At the r²SCAN+rVV10 level, Zn3Te2Se [Cc] shows a cell volume per atom of 26.1 Å³/atom.

At the r2SCAN meta-GGA level, CaCuF4 [I4/mcm] shows a cell volume per atom of 12.4 Å³/atom. Experimentally, CaCuF4 (I4/mcm) has a volume of 12.43 Å³/atom (diffraction).

At the r2SCAN meta-GGA level, Na3In(PO4)2 [C2/m] shows a cell volume per atom of 11.8 Å³/atom. Measurements on Na3In(PO4)2 (P21/m) find a volume of 11.85 Å³/atom (diffraction).

At the r2SCAN meta-GGA level, Li2CoSnS4 [Pc] shows a cell volume per atom of 21.2 Å³/atom. Measurements on it find a volume of 21.15 Å³/atom (296 K, diffraction).

According to r2SCAN meta-GGA, double perovskite Ba2YIrO6 has a cell volume per atom of 14.6 Å³/atom.

According to r2SCAN meta-GGA, NaLiSe [Pnma] has a cell volume per atom of 19.5 Å³/atom.

According to r²SCAN+U, Cs2NaCoF6 [C2/m] has a cell volume per atom of 17.0 Å³/atom.

At the r²SCAN+rVV10 level, ZnMnGa4Se8 [P-4] shows a cell volume per atom of 24.1 Å³/atom.